Formula	Symmetry	System	Method	Remark	Result	lab value
monoclinic ordered Cd0.75Zn0.25S	Cm, monoclinic	ε_[100] = -2.4%, uniaxial	DFT (PBEsol)	-	hole conductivity effective mass (directional harmonic mean) 0.370 m_0; ΔE vs. the undeformed cell 2.563 meV/atom; uniaxial stress (tension positive) -1.387 GPa	-
orthorhombic ordered SrHf0.5Ti0.5O3	Pmm2, orthorhombic	+3% equibiaxial strain in (100)	DFT (PBEsol)	-	atomic volume 13 A^3/atom	-
WReO6	P4/mmm	-	PET-OMAD-S (machine-learned potential)	-	Debye temperature from elastic wave velocities 584.6 K	-
trigonal Nb2C	P-3m1, trigonal	at a pressure of 3 GPa	DFT (PBE)	-	atomic volume 14 A^3/atom	-
tetragonal ordered Li3OCl0.5Br0.5	P4/mmm, tetragonal	-1% equibiaxial strain in (001)	DFT (PBEsol)	doubtful	hole conductivity effective mass (directional harmonic mean) 1.134 m_0	-
rhombohedral ordered Cd0.5Zn0.5O	R3m, rhombohedral	at a pressure of 4 GPa	DFT (PBEsol)	-	computed band-gap energy 0.0 eV	-
tetragonal LaZn2SnAs	P4/nmm, tetragonal	-	PET-OMat-S (machine-learned potential)	-	formation energy per atom -0.5 eV per atom	-
GaBNP	P3m1	at 4 GPa	r2SCAN+rVV10	-	density of states within about 0.2 eV of the Fermi energy 0.141 states/eV per atom	-
Rh3Cu3Al2	R-3m	at 4 GPa	DFT (PBE)	-	relative change in volume ΔV/V0 -2.586 %	-
MoFeNi2P2	Amm2	-1% biaxial strain in the (001) plane	DFT (PBEsol)	-	computed band-gap energy 0.0 eV	-
hexagonal SnP	P63/mmc, hexagonal	NiAs-type starting geometry	DFT-LDA	doubtful	density of states within about 0.2 eV of the Fermi energy 0.235 states/eV per atom	-
monoclinic ordered Sn0.75Ge0.25O	Cm, monoclinic	at a pressure of 4 GPa	HSE06@PBE	-	computed band-gap energy 1.8 eV	-
orthorhombic WAl	Cmmm, orthorhombic	-	PET-OMAD-S (machine-learned potential)	-	shear modulus (VRH average) 85.35 GPa; Hill-averaged Young's modulus 224.4 GPa; Poisson's ratio (Voigt–Reuss–Hill average) 0.315; longitudinal sound velocity vl (polycrystalline) 5.212 km s⁻¹; vt (polycrystal) 2.709 km s⁻¹; Debye temperature from elastic wave velocities 365.6 K	-
2H-TaS2	P63/mmc	at 6 GPa	optB88-vdW	-	atomic volume 18 A^3/atom	TaS2 (P63/mmc) at ambient pressure: volume = 19.18 Å³/atom (diffraction)
trigonal MnCrP2	P-3m1, trigonal	-	PET-OMat-S (machine-learned potential)	-	atomic volume 12 A^3/atom	-
monoclinic ordered PtSSe0.5Te0.5	Cm, monoclinic	ε_[100] = -2%, uniaxial	PET-OMat-S (machine-learned potential)	doubtful: it relaxed to a cell whose proportions differ from the given one's by over 8%	ΔE vs. the undeformed cell 0.568 meV/atom; uniaxial stress (tension positive) -0.422 GPa	-
hexagonal Zr4ZnGeC2	P-6m2, hexagonal	ε_[11-20] = -2.4%, uniaxial	DFT (PBE)	-	density of states within about 0.2 eV of the Fermi energy 0.549 states/eV per atom; ΔE vs. the undeformed cell 5.818 meV/atom; uniaxial stress (tension positive) -4.813 GPa	-
orthorhombic ordered AlP0.5As0.5	Ima2, orthorhombic	-	DFT (PBEsol)	-	crystal density 3.065 g cm⁻³; avg. NN distance rNN 2.395 Å; unit cell dimension a 7.883 Å; lattice parameter b 7.884 Å; lattice constant c 11.15 Å	-
cubic KLiMoCl6	F-43m, cubic	-	WC	-	magnetic moment 0.2 μB per atom	-
ScNbO4	P-4m2	-	DFT-LDA	doubtful	conduction-band effective mass 0.59 m_0	-
tetragonal SrAl2TiO6	P4/mmm, tetragonal	-	rigid-ion Morse (force field)	-	atomic volume 10 A^3/atom	-
defect chalcopyrite CdGa2Se4	I-4, tetragonal	-	HSE06@PBE	-	computed lowest direct bandgap 2.256 eV	smallest direct gap = 2.43 eV (direct, optical absorption)
ScInN2	Cm	-	DFT (PBEsol)	-	conduction-band effective mass 0.48 m_0	-
IrNiCu	Fmm2	-	DFT (PBE)	-	atomic volume 13 A^3/atom	-
strontiofluorite (SrF2)	-	at a pressure of 4 GPa	PBE+D4	-	computed lowest direct bandgap 7.210 eV	-
tetragonal Ca2AlTaO6	P4/mmm, tetragonal	-	SevenNet-l3i5 (machine-learned potential)	-	atomic volume 12 A^3/atom	-
trigonal CsSbP2O8	P-3, trigonal	ε_[0001] = -1.6%, uniaxial	HSE06@PBE	-	computed lowest direct bandgap 5.166 eV	-
zincblende AlAs	F-43m, cubic	-	HSE06 hybrid DFT	-	computed band-gap energy 2.3 eV	band gap = 2.16 eV (298 K)
orthorhombic tridymite (SiO2)	C2221, orthorhombic	-1.6% equibiaxial strain in (100)	Vashishta (force field)	-	ΔE vs. the undeformed cell 1.665 meV/atom; direction-averaged in-plane stress σip (positive for tension) -1.185 GPa	-
TiSn2Si3O12	P2	+2% biaxial strain in the (100) plane, other dimensions held	r2SCAN meta-GGA	-	conduction-band effective mass 0.92 m_0	-
GaSb	Immm	-	DFT (PBEsol)	doubtful: differences from other cells or methods may come from unequal k-meshes, smearings or other settings	shear modulus (VRH average) 32.83 GPa; Hill-averaged Young's modulus 83.91 GPa	GaSb (F-43m): shear modulus = 34.2 GPa (isotropic average of measured elastic constants); GaSb (cubic, F-43m): Young's modulus = 76 GPa (298 K)
cubic SrTiO3	Pm-3m	-	DFT (PBEsol)	-	atomic volume 12 A^3/atom	volume = 11.91 Å³/atom (diffraction)